Calculated properties

With DFT (PBEsol), we obtain for CsZn2BO3Cl2 [R32] (-0.5% biaxial strain in the (0001) plane) a lowest optical phonon at the zone centre (negative if imaginary) of 34.96 cm⁻¹.

With PET-OMat-S (machine-learned potential), we obtain for tetragonal ZnFe6Ge [P4/mmm] a lowest optical phonon at the zone centre (negative if imaginary) of 145.0 cm⁻¹.

With HSE06 hybrid DFT, we obtain for MgBi4O8 [P-1] a lowest optical phonon at the zone centre (negative if imaginary) of 27.33 cm⁻¹.

With DFT (PBEsol), we obtain for RbHS [Cmc21] (at 3 GPa) a lowest optical phonon at the zone centre (negative if imaginary) of 37.67 cm⁻¹, a mean electronic relative permittivity of 3.538 and a long-wavelength refractive index (mean over directions) of 1.881.

Calculations on vanadium aluminium carbide MAX phase [P63/mmc] (uniaxial [1-100] strain of +4.5%) with HISS yield a lowest optical phonon at the zone centre (negative if imaginary) of 117.1 cm⁻¹.

With PET-OMAD-S (machine-learned potential), we obtain for orthorhombic InZn4La [Cmmm] a lowest optical phonon at the zone centre (negative if imaginary) of 41.92 cm⁻¹.

Calculations on rhombohedral zinc germanium diarsenide [R3m] with DFT (PBEsol) (remark: metallic, and in good metals electrons carry most of the heat; the lattice part leaves out scattering by electrons, so may be too high) yield a lowest optical phonon at the zone centre (negative if imaginary) of 53.91 cm⁻¹, a mean lattice thermal conductivity at 300 K of 12.78 W/(m K), a lattice thermal conductivity across the c axis at 300 K of 13.97 W/(m K), a lattice thermal conductivity along the c axis at 300 K of 10.41 W/(m K) and a mean lattice thermal conductivity at 300 K with a single isotope of each element of 13.12 W/(m K). When ZnGeAs2 (I-42d) is measured, the thermal conductivity is 11.3 W/(m K) (298 K) and the thermal conductivity is 11 W/(m K) (300 K).

Calculations on orthorhombic CdCs2S2 [Ibam] ((010) in-plane biaxial strain of +1.6%) with r2SCAN meta-GGA yield a lowest optical phonon at the zone centre (negative if imaginary) of 37.40 cm⁻¹, a mean electronic relative permittivity of 3.732 and a long-wavelength refractive index (mean over directions) of 1.932.

With r2SCAN meta-GGA, we obtain for orthorhombic chromium(III) phosphide [Cmcm] a lowest optical phonon at the zone centre (negative if imaginary) of 121.9 cm⁻¹.

With DFT (PBEsol), we obtain for cubic ZnCo4Sc [F-43m] (uniaxial [111] strain of +1.5%) a lowest optical phonon at the zone centre (negative if imaginary) of 130.1 cm⁻¹.

With PET-MAD-S 1.6 (machine-learned potential), we obtain for rhombohedral zinc tin diarsenide [R3m] a lowest optical phonon at the zone centre (negative if imaginary) of 48.15 cm⁻¹.

With DFT (PBEsol), we obtain for monoclinic GaLuK2O4 [P2/m] (in the K2LuInO4 lattice) a lowest optical phonon at the zone centre (negative if imaginary) of -63.44 cm⁻¹, a mean electronic relative permittivity of 4.009 and a long-wavelength refractive index (mean over directions) of 2.002.

With r2SCAN meta-GGA, we obtain for BaSrCu3O5 [Amm2] a lowest optical phonon at the zone centre (negative if imaginary) of 50.94 cm⁻¹.

Calculations on tetragonal PbSi4C5 [I-4m2] with GFN1-xTB (tight binding) yield a lowest optical phonon at the zone centre (negative if imaginary) of 107.5 cm⁻¹.

With LC-ωPBE, we obtain for Ba2LaNbO6 [C2/m] a lowest optical phonon at the zone centre (negative if imaginary) of 61.07 cm⁻¹.

Calculations on tetragonal Ga2ZnSiAs4 [I-42m] with PET-OMAD-S (machine-learned potential) yield a lowest optical phonon at the zone centre (negative if imaginary) of 73.81 cm⁻¹.